DFT results

NaGeBr3 (R3c)
functional: r²SCAN, of the electrons alone, at long wavelengths
birefringence: 0.004
refractive index n: 1.950

LaTeCl (Pnma)
functional: r²SCAN, of the electrons alone, at long wavelengths
birefringence: 0.114
refractive index n: 2.720

CdSnSiS4 (I-4)
functional: r²SCAN, of the electrons alone, at long wavelengths
birefringence: 0.063
refractive index n: 2.852

ScZr2O5Br (P21/m)
functional: r²SCAN, of the electrons alone, at long wavelengths
birefringence: 0.131
refractive index n: 2.109

SrCd2As2 (P-3m1)
functional: r²SCAN, of the electrons alone, at long wavelengths
birefringence: 0.224
refractive index n: 3.350

monoclinic perovskite bismuth scandate
functional: HSE06, of the electrons alone, at long wavelengths
birefringence: 0.092
refractive index n: 2.197

CsLiHf2S5 (C2/m)
functional: r²SCAN, of the electrons alone, at long wavelengths
birefringence: 0.481
refractive index n: 2.338

ordered K0.5Na0.5Cl (I41/amd)
functional: r²SCAN, of the electrons alone, at long wavelengths
birefringence: 0.006
refractive index n: 1.531

FLiBe (Ama2)
functional: r²SCAN, of the electrons alone, at long wavelengths
birefringence: 0.011
refractive index n: 1.286
experiment: Li2BeF4 (rhombohedral, R-3): size of the birefringence = 0.006, refractive index = 1.3

LaOBr (P4/nmm)
functional: r²SCAN, of the electrons alone, at long wavelengths
birefringence: 0.065
refractive index n: 2.090
experiment: LaOBr (tetragonal, P4/nmm): refractive index = 2 (Tb- or Tm-doped phosphor)

Si3(BO3)4 (I-43d)
functional: r²SCAN, of the electrons alone, at long wavelengths
birefringence: 0.000
refractive index n: 1.474

bismuth tellurobromide (P3m1)
functional: r²SCAN, of the electrons alone
birefringence: 0.817
refractive index n: 2.992

PdTeIBr (P-1)
functional: r²SCAN, of the electrons alone, at long wavelengths
birefringence: 1.222
refractive index n: 3.626

CsBiS2 (R-3m)
functional: r²SCAN, of the electrons alone, at long wavelengths
birefringence: 0.591
refractive index n: 2.647

TlPbPS4 (Pnma)
functional: r²SCAN, of the electrons alone, at long wavelengths
birefringence: 0.055
refractive index n: 2.586

ordered Ge0.75Si0.25AsSe (Pnn2)
functional: r²SCAN, of the electrons alone, at long wavelengths
birefringence: 0.429
refractive index n: 2.906

CsNa2AsS4 (I-42m)
functional: r²SCAN, of the electrons alone, at long wavelengths
birefringence: 0.016
refractive index n: 1.895

KF5 (Imm2)
functional: r²SCAN, of the electrons alone
birefringence: 0.674
refractive index n: 1.581

molybdenum diselenide (P31m)
functional: r²SCAN, of the electrons alone, at long wavelengths
birefringence: 1.797
refractive index n: 4.843
experiment: MoSe2 (2H, P63/mmc): refractive index = 4.93 (at 590 nm, Kramers-Kronig reflectivity); MoSe2 (layered, uniaxial, P63/mmc): size of the birefringence = 1.44 (at 1550 nm, optically negative, spectroscopic ellipsometry)

beryllium metaphosphate (Aea2)
functional: r²SCAN, of the electrons alone, at long wavelengths
birefringence: 0.013
refractive index n: 1.436

brannerite-type MgV2O6 (C2/m)
functional: r²SCAN, of the electrons alone
birefringence: 0.419
refractive index n: 2.218

aluminum phosphate (Cc)
functional: r²SCAN, of the electrons alone, at long wavelengths
birefringence: 0.003
refractive index n: 1.454
experiment: AlPO4 (berlinite): refractive index = 1.529 (at 589 nm, single tabulated index)

KAuS (Cmcm)
functional: HSE06, of the electrons alone, at long wavelengths
birefringence: 0.487
refractive index n: 1.990

MgCuSb (F-43m)
functional: r²SCAN, of the electrons alone, at long wavelengths
birefringence: 0.000
refractive index n: 3.740